At the DFT (LDA) level, MoSi2-type Ti2Pd in No. 139 shows a DOS within ~0.2 eV of EF of 0.606 states/eV per atom and an average Fermi velocity of 4.192 10⁵ m/s.

According to DFT-PBEsol, VW in No. 65 (in the TaW lattice) has a total EPC strength λ of 0.574 and an electronic MFP λe (T = 300 K) of 5.048 nm.

At the HISS level, WRhCu2 in No. 123 (remark: doubtful: it relaxed to a cell whose proportions differ from the given one's by over 8%; without LO-TO splitting) shows a top zone-centre optical mode of 214 cm⁻¹.

According to AM05, Mg2SiGeBi4 in No. 82 has an elastic modulus C44 of 18.36 GPa, an isotropic Poisson ratio (VRH) of 0.334, a vL (polycrystal) of 2.985 km/s, a transverse wave speed cT in a polycrystalline solid of 1.489 km/s and an elastic Debye temperature θD of 153.6 K.

At the DFT (LDA) level, Li2HgBr4 in I-42m shows a one-third of the trace of the high-frequency dielectric tensor of 3.604, a long-wavelength index of refraction (isotropic average) of 1.898 and an optical anisotropy Δn (ne − no) of 0.026.

According to DFT-PBEsol, ordered Pd2Ge0.5Si0.5 in No. 123 has a bulk modulus K of 170 GPa.

According to DFT-PBEsol, YScIn2N4 in I4/mmm has a bulk modulus K of 179 GPa.

According to MGGAC, BeCdZn2O4 in No. 160 has a CBM effective mass of 0.27 m₀.

According to DFT-r2SCAN, Na2Se in P-3m1 (remark: doubtful) has a V/N of 29.2 Å³/atom. Experimentally, Na2Se (Fm-3m) has a volume of 26.31 Å³/atom (diffraction).

At the r2SCAN+SOC level, Ag2CuSiS4 in No. 82 shows a V/N of 20.1 Å³/atom.

According to PET-OMAD-S (machine-learned potential), RbZnGaBr6 in No. 149 has a formation energy of -1.12 eV atom⁻¹.

At the GLLB-SC level, Ge2N2O in No. 36 (-0.8% biaxial strain parallel to (001)) shows a calculated bandgap of 4.91 eV.

According to DFT-PBEsol, Hf6Nb2CrIn3 in Cmmm has a bulk modulus K of 122 GPa.

According to DFT-HSE06, NaPt2Te3 in R-3m has a calculated bandgap of 0.80 eV.

According to mBEEF, RbNaCdSe2 in No. 119 has a calculated bandgap of 1.86 eV.

According to AM05, rock-salt PbTe in Fm-3m (+2.25% uniaxial strain along [110]) has a calculated direct band gap of 0.765 eV. Measurements on unstrained PbTe (rocksalt, Fm-3m) find a smallest direct gap of 0.32 eV (300 K, direct).

At the DFT-PBEsol level, AlB2N2P in No. 119 (+3% strain applied along the [110] axis) shows a minimum optical phonon frequency ω_min at the Γ point (imaginary modes negative) of 270.9 cm⁻¹, a directionally averaged lattice thermal conductivity κL at 300 K of 39.24 W/mK, a lattice thermal conductivity κ⊥ (normal to c) at 300 K of 44.83 W/mK and an isotopically pure lattice thermal conductivity κ_pure at 300 K, averaged over x, y and z of 40.12 W/mK.

At the AM05 level, Pd5ZnAs in No. 123 shows a calculated bandgap of 0.00 eV.

According to DFT-r2SCAN, CsAgI2 in No. 129 has a formation energy of -1.17 eV atom⁻¹.

According to DFT-r2SCAN, KTlS3 in No. 36 has a calculated bandgap of 1.16 eV.

At the DFT (LDA) level, LaCr2Si2C in P4/mmm (+1% uniaxial strain along [001], other dimensions held) shows a calculated bandgap of 0.00 eV.

According to r2SCAN+D3(BJ), Y4SeS3Cl4 in No. 42 has a V/N of 27.0 Å³/atom.

At the DFT-r2SCAN level, ScKTe2 in P-3m1 shows a V/N of 32.9 Å³/atom.

At the DFT-PBEsol level, LiSePS in No. 6 shows a formation energy of -0.62 eV atom⁻¹.